{"compound": "V3MoS5Se3", "space_group": "P3m1", "method": "DFT-PBEsol", "density of states within about 0.4 eV of the Fermi level [states/eV per atom]": 0.372, "spin polarisation near the Fermi level [%]": -18.57, "largest spin moment on one atom [μB]": 0.985}
{"compound": "SiGeO4", "space_group": "I41/a", "method": "r²SCAN+D3(BJ)", "calculated band gap [eV]": 4.23}
{"compound": "SrAgIn", "space_group": "C2/m", "method": "DFT-PBEsol", "phonon-limited resistivity at 300 K [μΩ cm]": 34.9}
{"compound": "CsLi2Sb", "space_group": "R-3m", "method": "PBEsol+D3(BJ)", "volume [Å³/atom]": 29.3}
{"compound": "CsRbLi2Te2", "space_group": "P4mm", "method": "SevenNet-l3i5 (machine-learned potential)", "shear modulus (Hill average) [GPa]": 7.92, "Young's modulus (Hill average) [GPa]": 19.97, "elastic constant C11 [GPa]": 25.81, "elastic constant C12 [GPa]": 9.49, "elastic constant C13 [GPa]": 9.94, "elastic constant C33 [GPa]": 17.44}
{"compound": "Al4AsSb3", "space_group": "P3m1", "method": "DFT-PBEsol", "remark": "doubtful: the gap is so narrow that the bands may be inverted", "mean electron mass [m_e]": 0.11}
{"compound": "NaLiBe2Sb2", "space_group": "P-3m1", "method": "DFT-PBEsol", "hole mass (harmonic mean over directions) [m_e]": 0.299, "shear modulus (Hill average) [GPa]": 24.55, "Young's modulus (Hill average) [GPa]": 60.82, "elastic constant C11 [GPa]": 122.5, "elastic constant C12 [GPa]": 23.67}
{"compound": "Ca2MgH6", "space_group": "P-3m1", "method": "DFT (LDA)", "remark": "doubtful", "mean electron mass [m_e]": 0.47}
{"compound": "Cu2Ga2Se3S", "space_group": "C2", "system": "under 3 GPa pressure", "experiment": "CuGaS0.5Se1.5 (alloy, I-42d) at ambient pressure: band gap = 1.87 eV (experimental value quoted from Samanta)", "method": "DFT-HSE06", "calculated smallest direct gap [eV]": 1.718}
{"compound": "Rb2Ga2Br5Cl", "space_group": "P1", "method": "DFT (LDA)", "volume [Å³/atom]": 32.3}
{"compound": "Pb2ZnS3", "space_group": "Immm", "method": "DFT-HSE06", "remark": "doubtful: it includes the strain energy of another functional's geometry", "energy of formation [eV/atom]": -0.53}
{"compound": "Cd3PbSe4", "space_group": "Pmmm", "method": "DFT-HSE06", "volume [Å³/atom]": 24.6}
{"compound": "KAgC2", "space_group": "P4/mmm", "system": "-1.5% biaxial strain in the (110) plane", "method": "DFT-r2SCAN", "lowest optical phonon at the zone centre (negative if imaginary) [cm⁻¹]": 64.42}
{"compound": "GaAlN2", "space_group": "Pmmn", "method": "DFT-HSE06", "calculated band gap [eV]": 3.52}
{"compound": "SiGe", "space_group": "I213", "method": "DFT-HSE06", "density of states within about 0.4 eV of the Fermi level [states/eV per atom]": 0.070}
{"compound": "YO2", "space_group": "C2/m", "method": "DFT-HSE06", "calculated band gap [eV]": 5.88}
{"compound": "SrCdF4", "space_group": "I41/a", "system": "with the lattice vectors of SrZnF4", "method": "DFT-r2SCAN", "lowest optical phonon at the zone centre (negative if imaginary) [cm⁻¹]": 75.14, "mean electronic relative permittivity": 2.392, "long-wavelength refractive index (mean over directions)": 1.546, "birefringence (extraordinary less ordinary index)": 0.025}
{"compound": "Cs3RbN6Br2", "space_group": "P4", "system": "with the lattice vectors of Cs3RbN6I2", "method": "DFT-HSE06", "calculated smallest direct gap [eV]": 4.964}
{"compound": "In7P6Sb", "space_group": "R3m", "method": "SOGGA", "remark": "doubtful: it includes the strain energy of another functional's geometry", "energy of formation [eV/atom]": -0.11}
{"compound": "Zr2Ti3WC6", "space_group": "P4/mmm", "method": "DFT-PBEsol", "elastic constant C33 [GPa]": 584.7, "elastic constant C44 [GPa]": 178.7, "Poisson's ratio (Hill average)": 0.209, "longitudinal speed of sound in a polycrystal [km/s]": 8.456, "transverse speed of sound in a polycrystal [km/s]": 5.126, "elastic Debye temperature [K]": 760.1}
{"compound": "Ca2VO4", "space_group": "Fd-3m", "method": "DFT-r2SCAN", "net moment [μB/atom]": 0.14}
{"compound": "VReS3Se", "space_group": "P3m1", "method": "r²SCAN+D3(BJ)", "remark": "doubtful: a missing or small moment may come from starting with too little spin, or none", "lowest optical phonon at the zone centre (negative if imaginary) [cm⁻¹]": 37.32}
{"compound": "SrCaIr2Si2", "space_group": "P4mm", "method": "PET-OMat-S (machine-learned potential)", "energy of formation [eV/atom]": -0.77}
{"compound": "Pd3InCu2", "space_group": "P-3m1", "method": "MACE-MPA-0 (machine-learned potential)", "volume [Å³/atom]": 15.6}
{"compound": "Pt", "space_group": "P63/mmc", "experiment": "Pt (Fm-3m): shear modulus = 64 GPa (approximate, depends on sample preparation), Young's modulus = 172 GPa (293 K), Poisson's ratio = 0.377 (293 K)", "method": "DFT-PBEsol", "density of states within about 0.2 eV of the Fermi level [states/eV per atom]": 1.754, "mean Fermi velocity [10⁵ m/s]": 3.363, "shear modulus (Hill average) [GPa]": 65.15, "Young's modulus (Hill average) [GPa]": 181.7, "energy relative to the fcc structure [meV/atom]": 30.21, "Poisson's ratio (Hill average)": 0.395}
{"compound": "β-ErH2", "space_group": "Fm-3m", "system": "-2% biaxial strain in the (110) plane", "experiment": "unstrained ErH2 (Fm-3m): volume = 11.20 Å³/atom (diffraction)", "method": "DFT-r2SCAN", "volume [Å³/atom]": 11.0}
{"compound": "MgLu2HfO6", "space_group": "R-3", "method": "DFT-PBEsol", "shear modulus (Hill average) [GPa]": 70.92, "Young's modulus (Hill average) [GPa]": 176.8, "elastic constant C11 [GPa]": 329.7, "elastic constant C12 [GPa]": 122.1, "elastic constant C13 [GPa]": 41.65}
{"compound": "Ag2ZnSnTe4", "space_group": "I-4", "system": "(001) in-plane biaxial strain of +1.5%", "method": "HSEsol", "calculated smallest direct gap [eV]": 0.833, "energy relative to the unstrained cell [meV/atom]": 2.061, "mean in-plane stress, positive in tension [GPa]": 0.699}
{"compound": "ScAuO2", "space_group": "P63/mmc", "system": "(0001) in-plane biaxial strain of -0.5%", "method": "AM05", "hole mass (harmonic mean over directions) [m_e]": 0.611}
{"compound": "RbBrCl2", "space_group": "R-3m", "method": "DFT-PBEsol", "elastic constant C13 [GPa]": 5.27, "elastic constant C33 [GPa]": 32.15, "elastic constant C44 [GPa]": 5.86, "Poisson's ratio (Hill average)": 0.301, "longitudinal speed of sound in a polycrystal [km/s]": 2.519, "transverse speed of sound in a polycrystal [km/s]": 1.343}
{"compound": "KClF6", "space_group": "R-3", "method": "DFT-r2SCAN", "remark": "doubtful", "mean electron mass [m_e]": 3.11}
{"compound": "Sc5SbAs4", "space_group": "Immm", "method": "PET-OMAD-S (machine-learned potential)", "shear modulus (Hill average) [GPa]": 47.19, "Young's modulus (Hill average) [GPa]": 118.5, "Poisson's ratio (Hill average)": 0.256, "longitudinal speed of sound in a polycrystal [km/s]": 5.271, "transverse speed of sound in a polycrystal [km/s]": 3.020, "elastic Debye temperature [K]": 363.6}